Simulation summary

At the PBEsol level, WTl4O5 (space group I4, tetragonal) shows a lowest optical phonon at the zone centre (negative if imaginary) of 37.45 cm⁻¹, a mean electronic relative permittivity of 8.400, a long-wavelength refractive index (mean over directions) of 2.898 and a birefringence (extraordinary less ordinary index) of -0.055.
At the PBEsol level, ZnHg2CdTe4 (space group R3m, rhombohedral) shows a shear modulus (Hill average) of 15.32 GPa, a Young's modulus (Hill average) of 41.09 GPa, an elastic constant C11 of 66.67 GPa, an elastic constant C12 of 32.66 GPa, an elastic constant C13 of 28.85 GPa and an elastic constant C33 of 74.44 GPa.
According to LDA, Mg5Hg2Se7 (space group R3m) (on the lattice of Cd5Hg2Se7) has a theoretical smallest direct gap of 0.307 eV.
At the PBEsol level, Cd2CaP2 (space group P-3m1, trigonal) ((0001) biaxial strain, ε∥ = +2%, ε⊥ = 0) (remark: doubtful) shows a mean electronic relative permittivity of 12.67 and a long-wavelength refractive index (mean over directions) of 3.559.
According to PBEsol, Sc2Ge2O7 (space group C2/c, monoclinic) (keeping the Al2Ge2O7 lattice) (remark: doubtful) has a hole mass (harmonic mean over directions) of 2.253 m_e.
According to HSEsol, Pt6CoCr (space group P4mm, tetragonal) ((001) biaxial strain, ε = -2%) has a net magnetic moment of 0.00 μB/atom.
According to HSE06, Cu2EuBaSe2F2 (space group P4mm, tetragonal) ((001) biaxial strain, ε = +1%) has a largest spin moment on one atom of 6.718 μB.
At the r2SCAN level, CrFe2Ni5 (space group I4/mmm) (-3% biaxial strain in the (001) plane) (remark: doubtful: it relaxed to a cell whose proportions differ from the given one's by over 8%) shows a density of states within about 0.2 eV of the Fermi level of 0.876 states/eV per atom, a spin polarisation near the Fermi level of -11.58 %, a largest spin moment on one atom of 3.029 μB, an energy relative to the unstrained cell of 8.541 meV/atom and a mean in-plane stress, positive in tension of -2.276 GPa.
Experiment gives C2H5NO2 (P31) an optical gap of 4.86 eV (UV-vis transmission). At the HSE06+D3 level, γ-glycine (C2H5NO2) shows a theoretical band gap of 6.94 eV.
According to PET-MAD-S 1.6 (machine-learned potential), AsSb2Te4 (space group R-3m) (remark: doubtful: it includes the strain energy of another functional's geometry) has a formation energy of -0.03 eV/atom.
According to OFR2, CuNi3CaB (space group P6/mmm, hexagonal) has a density of states within about 0.4 eV of the Fermi level of 0.378 states/eV per atom.
In experiments on Si (Fd-3m), the refractive index is 3.49 (median index). According to LDA, Si-V (starting from the Cmcm structure) has a refractive index at 193 nm of 0.401 and an extinction coefficient at 193 nm of 2.755.